DFT results

| crystal | symmetry | system | method | result | measured |
|---|---|---|---|---|---|
| monoclinic HfLi2O3 | C2/c | - | HSE06 | calculated minimum direct energy gap 6.10 eV | - |
| BN: monolayer hexagonal BN with 1 C and 1 O added, and 3 B removed, structure 771daf | - | - | Our DFT code (PBEsol) | E − E_initial -1.48 eV | - |
| rhombohedral CaLu2Se4 | R-3m | - | HSE06+D3 | calculated energy gap 2.3 eV | - |
| Na2Zr6N7 | P-3m1 | (0001) surface | r2SCAN+rVV10 | vacuum work function 3.6 eV | - |
| beta-MoNi4 (121) | - | no spin | r2SCAN | surface energy σ 2.5 J m-2 | - |
| Ta2Se | P4/nmm | - | PBE | V/N 20 Å^3/atom | volume 18.67 Å³/atom (diffraction) |
| CrOBr | Pmmn | compare: mixture | PBEsol | V_PBEsol 17.55 Å^3/atom; PBEsol formation energy -1.380 eV atom⁻¹; highest PBEsol on-site magnetic moment 2.38 μB | volume 17.40 Å³/atom (diffraction) |
| tetragonal BaHN | P4/nmm | - | r2SCAN+rVV10 | ρ_calc 4.65 g/cc; energy of cohesion 3.88 eV atom⁻¹ | - |
| trigonal Cu3KS2 | P-3m1 | point defect H_i | the study of a defect (r2SCAN, against HSE06's band edges) | energy of formation of the defect with the Fermi energy at the gap centre, in the growth limit that favours it 1.65 eV | - |
| hexagonal C6Ca2GaIr | P-6m2 | - | r2SCAN | net magnetization 0.0 μB/atom | - |
| hexagonal CuSr | P63/mmc | - | PBE | calculated energy gap 0.0 eV | - |
| orthorhombic Br2Li5N | Immm | - | r2SCAN | calculated energy gap 2.7 eV | - |
| SiO2 with the LAU topology at 250 K and 6 bar | - | Kr alone | VASP (PBE-TS) | diffusion barrier 7.49 RT; log10(K_H [mmol g⁻¹ bar⁻¹]) 2.11 | - |
| orthorhombic LaRh | Cmcm | - | PBE | V/N 24 Å^3/atom | - |
| chalcopyrite ZnSiAs2 | I-42d | - | r2SCAN | ΔH_f -0.3 eV atom⁻¹ | formation enthalpy -92.9 kJ/mol, or -0.241 eV/atom |
| trigonal BaGa2H2 | P-3m1 | - | PET-OMat, on slabs that it relaxed and DFT didn't | mean surface energy γ of the equilibrium morphology, with slab geometries optimised by an ML potential alone 0.48 J m-2; percentage of total facet area on the dominant form of the equilibrium habit, from slabs relaxed by a machine-learned force field (MLFF) alone 68 %; flatness of the equilibrium crystal shape from slabs relaxed only with a machine-learned interatomic potential 1.15; elongation of the equilibrium crystal habit, based on surface slabs optimised with a machine-learned potential alone 1; Wulff shape sphericity from slabs relaxed only with a machine-learned potential 0.89 | - |